Calculated properties

RaIn2P2 [P63/mmc] was studied in HSE06 hybrid DFT, where its computed band gap equals 0.46 eV. BaCu2GeSe4 [P3121] was studied in an optimally tuned hybrid with spin-orbit coupling, where its computed band gap equals 2.00 eV. Experiment gives it a band gap of 1.88 eV (powder). HfO3Pb [Amm2] was studied in HSE06 hybrid DFT, where its computed band gap equals 3.68 eV. When HfO3Pb (perovskite, Pbam) is measured, the band gap is 3.4 eV (optical measurement). Lu4Hf3O12 [R-3] was studied in HSE06 hybrid DFT, where its computed band gap equals 6.04 eV. Within r2SCANh, ordered Hg0.125Zn0.875GeTeO6 [P312] is found to have a computed band gap of 3.31 eV. Within GW (G0W0 from r2SCAN), SSi [Cmc21] is found to have a computed band gap of 1.16 eV. Within r2SCAN+rVV10, Br2H2U [C2/m] is found to have a computed band gap of 0.58 eV. Within HSE06 hybrid DFT, ramsayite (Na2O9Si2Ti2) is found to have a computed band gap of 5.09 eV. Mo2NbTc [Pmmm] (ISPIN = 1) was studied in r2SCAN meta-GGA, where its computed band gap equals 0.00 eV. CsCuHfSe3 [Cmcm] was studied in r2SCAN+rVV10, where its computed band gap equals 0.61 eV. In experiments on it, the band gap is 1.2 eV (powder, diffuse reflectance). Within HSE06+D3, ZnBeC8O8N12H20Cl4 [P-1] is found to have a computed band gap of 6.03 eV. BrHSSr [P63mc] was studied in HSE06 hybrid DFT, where its computed band gap equals 4.94 eV. Within HSE06 hybrid DFT, Ag3Cu3P2S8 [P1] is found to have a computed band gap of 2.34 eV. In the lab, Ag1.5Cu1.5PS4 (alloy, Pmn21) shows a band gap of 2.37 eV (diffuse reflectance). Lu12O28ReTa3 [C2] was studied in HSE06 hybrid DFT, where its computed band gap equals 2.15 eV. GeO5Sc2 [C2/c] was studied in HSE06 hybrid DFT, where its computed band gap equals 6.21 eV. Within r2SCAN meta-GGA, SrSc8In23 [P4/mmm] is found to have a computed band gap of 0.00 eV.